DFT results

| Crystal | Symmetry | System | Functional | Remark | Result | measured |
|---|---|---|---|---|---|---|
| ZrSSe | C2/m | - | HSE06@PBE | - | computed lowest direct band-gap energy E_dir 1.362 eV | - |
| Ta3Mo2CrN6 | P3m1 | - | r2SCAN | - | density of states N(E) averaged over approximately E_F ± 0.4 eV 0.422 states/eV per atom | - |
| NaLiN2O6 | R-3 | - | PBEsol | doubtful: it includes the strain energy of another functional's geometry | mixing enthalpy with respect to R-3c NaNO3 and R-3c LiNO3 1.081 meV/atom | - |
| SrBaF4(100) surface | Pmn21 | 6.0 Å film | HSE06@PBE | - | computed bandgap energy 7.85 eV | - |
| BeCd3Zn2S6 | P3m1 | neutral S vacancy (site 5 of 6), 36-atom cell, from the pure elements | r2SCAN | - | energy of formation 2.38 eV | - |
| TiHfSrBaO6 | Pmm2 | - | r2SCAN | - | volume 13.4 Å³/atom | - |
| YNbO4 (yttrium orthoniobate) | P2/c | neutral H at an interstitial site, 24-atom cell | PBEsol | - | computed largest energy gap near the Fermi level 3.286 eV; computed highest occupied to lowest unoccupied eigenvalue gap 0.021 eV | undoped YNbO4 (monoclinic fergusonite, C2/c): band gap 4.55 eV (powder, UV-vis diffuse reflectance) |
| Se (elemental selenium) | P3121 | neutral Se self-interstitial, 27-atom cell, from the pure elements | PET-MAD-S 1.6+D3(BJ) (machine-learned potential) | doubtful: it relaxed to a cell whose proportions differ from the given one's by over 8% | energy of formation 0.76 eV | - |
| In2Fe9GeC3 | P-3m1 | - | PBEsol | - | mass per unit volume 8.631 g cm⁻³; ⟨d_NN⟩ 2.041 angstrom; unit cell dimension a 5.367 angstrom; length of lattice vector c 6.486 angstrom; average distance from In to its 12 nearest neighbors 2.701 angstrom; average distance from Ge to its 12 nearest neighbors 2.619 angstrom | - |
| LiNaSe(110) surface | F-43m | 9.2 Å film | PBEsol | doubtful: it includes the strain energy of another functional's geometry | surface energy per unit area 0.32 J/m2 | - |
| Sn2GeSiO8 | C2 | - | r2SCAN | doubtful | hole conductivity effective mass (directional harmonic mean) 4.345 mₑ | - |
| GeSb2SeTe3 | - | neutral Se vacancy in a sheet, 28-atom cell | PBE | doubtful | IP 4.17 eV | - |
| 2H-SiGe(11-20) surface | - | 11.9 Å film, hydrogen-capped | r2SCAN | - | distance between the slab's top and bottom atomic planes, not counting H 9.702 angstrom; minimum interatomic distance excluding H atoms 2.382 angstrom | - |
| NaCl-type indium(II) telluride(001) surface | - | 15.4 Å film | PBEsol | - | density of states N(E) averaged over approximately E_F ± 0.2 eV 0.448 states/eV per atom | - |
| 2H-MoS2 | P63/mmc | neutral Mo vacancy, 24-atom cell, S-rich | LDA | doubtful: it includes the strain energy of another functional's geometry | energy of formation 3.88 eV | - |
| Ge4SnSiN8 | P1 | neutral Si-on-Ge antisite defect (site 3 of 4), 28-atom cell, from the pure elements | PW91 | doubtful: it includes the strain energy of another functional's geometry | energy of formation -2.31 eV | - |